[HSE06] Sr3(AsO4)2 in R-3m: theoretical band gap = 6.15 eV
[r²SCAN] MgB₅₀C₂ in P222: theoretical band gap = 0.52 eV
[HSE06] MgMn₄Te₅ in I4/mmm: theoretical band gap = 0.74 eV
[HSE06] distrontium copper trioxide (Sr₂CuO₃) in Immm: theoretical band gap = 3.13 eV [experiment: band gap 1.5 eV (single-chain cuprate)]
[HSE06] Sc₄GaN₅ in I4/m: theoretical band gap = 1.61 eV
[r²SCAN] La₂ScN₃ in P1: theoretical band gap = 0.96 eV
[r2SCAN+rVV10] In₅As₄P in P2₁: theoretical band gap = 0.37 eV
[r2SCAN+U] Li₈Mn₃GeO₉ in P31m: theoretical band gap = 1.47 eV
[HSE06] LiYZrON₂ in Imm2: theoretical band gap = 2.81 eV
[HSE06] MgIBr in P3m1: theoretical band gap = 4.27 eV
[GW (G0W0@r2SCAN)] half-Heusler TiPtGe in F-43m, start: r²SCAN: theoretical band gap = 1.19 eV
[r2SCAN+rVV10] Th₂OsTe in P6₃/mmc: theoretical band gap = 0.00 eV